{"formula": "Y₂Cl₃Br₃", "sg": "Pm, #6", "xc": "hybrid DFT (HSE06)", "calculated smallest valence-to-conduction band gap at the same k-point [eV]": 4.527}
{"formula": "S", "sg": "P3₂21, #154", "case": "under an applied pressure of 1.5 GPa", "xc": "GW (G0W0 from PBE)", "calculated smallest valence-to-conduction band gap at the same k-point [eV]": 2.949}
{"formula": "Sr₂ZrTiO₆", "sg": "I4/m, #87", "case": "+3% biaxial (110) strain at constant perpendicular cell length", "xc": "DFT-PBE", "calculated smallest valence-to-conduction band gap at the same k-point [eV]": 2.432}
{"formula": "polar orthorhombic ZrO₂", "case": "under biaxial strain of -2% in the (001) plane", "lab value": "unstrained ZrO2 (monoclinic, P21/c): smallest direct gap 5.3 eV (electron energy loss spectroscopy)", "xc": "r2SCAN+rVV10", "calculated smallest valence-to-conduction band gap at the same k-point [eV]": 4.399}
{"formula": "HfZrSi₂O₈", "sg": "C222, #21", "xc": "hybrid DFT (HSE06)", "calculated smallest valence-to-conduction band gap at the same k-point [eV]": 5.310}
{"formula": "BaSe", "sg": "Fm3̄m, #225", "case": "cell parameters taken from BaS", "lab value": "unstrained BaSe (NaCl structure, Fm-3m): smallest direct gap 3.66 eV (2 K, at X)", "xc": "HSE06@PBE", "calculated smallest valence-to-conduction band gap at the same k-point [eV]": 2.611}
{"formula": "Hf₂TiSiO₈", "sg": "I4̄m2, #119", "case": "[110]–[001] shear strain: +3.6%", "xc": "GW (G0W0 from PBEsol)", "calculated smallest valence-to-conduction band gap at the same k-point [eV]": 6.185}
{"formula": "Ba₂HfZrO₆", "sg": "P4/mmm, #123", "xc": "HSE03", "calculated smallest valence-to-conduction band gap at the same k-point [eV]": 4.784}
{"formula": "Sn₂GeSiO₈", "sg": "Imm2, #44", "xc": "HSE06@PBE", "calculated smallest valence-to-conduction band gap at the same k-point [eV]": 3.603}
{"formula": "Ge₃Si", "sg": "R3m, #160", "xc": "hybrid DFT (HSE06)", "calculated smallest valence-to-conduction band gap at the same k-point [eV]": 0.886}
{"formula": "InGaO₃", "sg": "R3̄, #148", "lab value": "InGaO3 (β-Ga2O3 type, C2/m): band gap 3.3 eV (approximate)", "xc": "GW (G0W0 from PBE)", "calculated smallest valence-to-conduction band gap at the same k-point [eV]": 2.965}
{"formula": "Sn₂Ge₂SeTe₃", "sg": "Cm, #8", "case": "+1.5% uniaxial strain parallel to [001]", "xc": "DFT-PBE", "calculated smallest valence-to-conduction band gap at the same k-point [eV]": 0.441}